Calculated properties

We ran DSH on the Vac_P^{0} defect (site 4 of 5) in monoclinic B6P5As in Cm, no. 8 (supercell of 24 atoms) and found that its net spin moment of the cell is 1 μB and its largest spin moment on one atom is 0.330 μB. We ran r2SCAN on the (110) surface plane of pyrite-type rhodium dioxide (t_film = 3.4 Å) and found that its surface energy is 1.71 J/m². When a neutral O interstitial in Au2CuIn2Sn in R3m (24-atom cell, from the pure elements) is calculated with PBEsol, the formation energy is -0.99 eV. When Pt7Zn2 in P-31m is calculated with LDA, the calculated band gap is 0.00 eV. When the (11-20) surface plane of trigonal silver aluminum selenide (AgAlSe2) in P3m1, no. 156 (t_film = 3.7 Å) is calculated with HSE06, the calculated smallest direct gap is 3.406 eV. When bulk AgAlSe2 (I-42d) is measured, the band gap is 2.55 eV. We ran HSE06 on Ce substituting for La in La2BiO2 in I4/mmm (25% Ce) and found that its density of states within about 0.4 eV of the Fermi level is 0.293 states/eV per atom. When Nb3Ge in Cmcm is calculated with HSE12s, the volume is 16.9 Å³ per atom. In experiments on Nb3Ge (Pm-3n), the volume is 17.25 Å³/atom (diffraction). We ran BEEF-vdW on the Cu_Ag^{0} defect (site 1 of 2) in tetragonal Au12Ag3Cu in P4/mmm, no. 123 (32-atom host supercell, chemical potentials taken from the elemental phases) (remark: doubtful: it includes the strain energy of another functional's geometry) and found that its formation energy is -0.07 eV. When orthorhombic CsNa2F3 in Immm, no. 71 is calculated with HSE06, the calculated widest gap near the Fermi level is 7.658 eV and the calculated gap between filled and empty levels is 7.658 eV. We ran HSE06 on monoclinic Zn3HgS2Se2 in C2, no. 5 (remark: doubtful: it includes the strain energy of another functional's geometry) and found that its energy of mixing from Hg2SSe and Zn2SSe in the I-42d structure is 7.500 meV/atom. When monoclinic WMoS3Se in P2/m, no. 10 is calculated with LAK (remark: doubtful), the electron effective mass is 0.60 electron masses. When MgVO3 in Cmcm is calculated with HSE06, the volume is 13.8 Å³ per atom. Experiment gives MgVO3 (Cmmm) a volume of 13.88 Å³/atom (diffraction).